r2SCAN+D4 run on CH3PCl3 (#1) finished: wavenumber of the most intense Raman band in the region above 50 cm⁻¹ = 330 cm-1, scattering efficiency S of the strongest band at Raman shifts above 50 cm⁻¹ = 200.0 10⁻⁹ per cm and steradian, combined scattering efficiency of all Raman peaks above 50 cm⁻¹ (longitudinal optical phonons omitted) = 1361.9 10⁻⁹ per cm and steradian, integrated intensity of the dominant Raman line normalised to the sum over all lines above 50 cm⁻¹ (LO lines excluded) = 15 %, highest Γ-point phonon frequency without LO–TO splitting = 3140 cm-1
r²SCAN run on CoLaSi2 (#63) (remark: the magnetic order is undecided) finished: magnetic moment per atom = 0.00 μB/atom
r²SCAN run on La3FeSb6 (Cmme) finished: heat of formation = -0.88 eV/atom
PBEsol+DMFT at 600 K with a fixed double counting run on Ge3LiMn8 (#44), double counting: fixed, kelvin: 600 finished: magnetic-ion character at the poorer band edge in DMFT, set to 0 if gapless or if a wide band determines the gap = 0.0 %
PBEsol+U+V run on delafossite CuO2Rh, element: Cu finished: d character of the VBM (PBEsol+U+V) = 75 %
r²SCAN run on Ag2Br6Tc (#225) finished: heat of formation = -0.32 eV/atom
r²SCAN run on half-Heusler HfPtSn finished: theoretical band-gap energy = 1.05 eV
r2SCAN+rVV10 run on Al2C3N6 (#12) finished: crystallographic density Dx = 2.51 g/cc, signed distance to the hull of all other phases (positive above) = 84 meV atom⁻¹, cohesive energy per atom = 5.94 eV/atom
GGA-PBE run on LiPrPtSn (#216) finished: atomic volume = 20.7 Å³/atom
GGA-PBE run on BBe3Ir4 (#65) finished: heat of formation = -0.44 eV/atom
r²SCAN run on ZnAl3TiN5 (P63mc) finished: magnetic moment per atom = 0.00 μB/atom
r2SCAN+rVV10 run on CdHgSe2 (#33) finished: relative mass taken up as O2 in the first step = 10.2 %
HSE run on Ba3S7Zr2 (#139) finished: theoretical minimum vertical gap between the valence and conduction bands = 1.57 eV [experimental value: Ba3S7Zr2 (P42/mnm): band gap 1.28 eV (single crystal, 295 K, photoluminescence peak)]
GGA-PBE run on AgCrP2Se6 (C2) finished: magnetic moment per atom = 0.30 μB/atom
PBEsol+DMFT at 600 K with a fixed double counting run on Mn4P2Zr (#136) finished: magnetic-ion character at the poorer band edge in DMFT, set to 0 if gapless or if a wide band determines the gap = 0.0 %
GGA-PBE run on KVH3 (Pm-3m) finished: crystallographic density Dx = 2.62 g/cc, signed distance to the hull of all other phases (positive above) = 162 meV atom⁻¹, cohesive energy per atom = 2.66 eV/atom
HSE run on Ba9H4Hf7O25 (#1) finished: theoretical minimum vertical gap between the valence and conduction bands = 5.24 eV, crystallographic density Dx = 7.58 g/cc, signed distance to the hull of all other phases (positive above) = 16 meV atom⁻¹
HSE run on B1 rubidium fluoride finished: theoretical minimum vertical gap between the valence and conduction bands = 7.62 eV, crystallographic density Dx = 3.77 g/cc [experimental value: band gap 10.3 eV (rock salt, mostly low-temperature values), density 3.74 g/cm³ (rock-salt)]
DD-r2SCANH with spin-orbit coupling run on B4O11Sc2Sr2 (#2) finished: theoretical band-gap energy = 8.29 eV
r2SCAN+rVV10 run on KNaS (#62) finished: crystallographic density Dx = 2.13 g/cc, signed distance to the hull of all other phases (positive above) = -39 meV atom⁻¹, cohesive energy per atom = 3.02 eV/atom
GGA-PBE run on strontium indate (SrIn2O4) (#227) finished: atomic volume = 15.7 Å³/atom [experimental value: SrIn2O4 (Pnma): volume 13.10 Å³/atom (diffraction)]
r2SCAN+U run on Ni2O5Sr3 (#71) finished: heat of formation = -2.23 eV/atom
r²SCAN run on CoKMn2S4 (#13) finished: crystallographic density Dx = 2.73 g/cc, signed distance to the hull of all other phases (positive above) = 81 meV atom⁻¹, cohesive energy per atom = 3.93 eV/atom, electronic DOS g(EF) = 0.24 per eV per atom
r²SCAN run on Ca2Fe2IrO8 (C2) finished: magnetic moment per atom = 0.00 μB/atom
r2SCAN+rVV10 run on Cs2CaScBr6 (P-6m2) finished: heat of formation = -2.08 eV/atom
r2SCAN with independent particles and HSE06's gap, where absorption reaches 1 per μm run on rhodium vanadate (RhVO4) (#4), gap: HSE06, wavelength: 589, thickness: 500 (remark: by direct transitions alone, 0.12 eV above the indirect gap) finished: optical absorption edge taken at α = 1 μm⁻¹ = 1.55 eV
r2SCAN+rVV10 run on LuNiO3 (Pnma) finished: atomic volume = 10.1 Å³/atom [experimental value: LuNiO3 (P21/c): volume 10.31 Å³/atom (diffraction)]
r²SCAN run on Ag2BiS4Sb (#166) finished: heat of formation = -0.25 eV/atom
r2SCAN+rVV10 run on AsBrCl4Cs2 (#107) finished: magnetic moment per atom = 0.00 μB/atom
r²SCAN run on BeMnF4 (I41/a) finished: heat of formation = -3.17 eV/atom
r²SCAN run on CuPt3O6 (Cmmm) finished: absolute spin polarisation at the Fermi level = 45 %
r2SCAN+U+rVV10 run on Br6CrCs2Fe (#9) finished: maximum local magnetic moment = 3.57 μB, saturation magnetic polarisation Js = 0.00 T, energy of the lowest non-ferromagnetic order relative to the ferromagnetic state = -12.8 meV per magnetic atom